compound & space group & case & lab value & method & result \\
\hline
orthorhombic AlFe12Ga3 & Imm2 & - & - & PET-OMat-S (machine-learned potential) & volume 12 Å³/atom \\
orthorhombic O8Si3Ti & Immm & - & - & DFT (PBEsol) & shear modulus (Hill average) 169.8 GPa; Young's modulus (Hill average) 421.7 GPa; energy of mixing from TiO2 and SiO2 in the P42/mnm structure 67.35 meV/atom; Poisson's ratio (Hill average) 0.241; longitudinal speed of sound in a polycrystal 10.85 km/s; transverse speed of sound in a polycrystal 6.334 km/s \\
CuC3NH4I & P-1 & - & volume = 13.11 Å³/atom (293 K, diffraction) & rVV10 & volume 13 Å³/atom \\
Ca5GaGe2 & I4/mcm & In substituting for Ga, 1 in 4 & - & HSE06 hybrid DFT & substitution energy -0.3 eV \\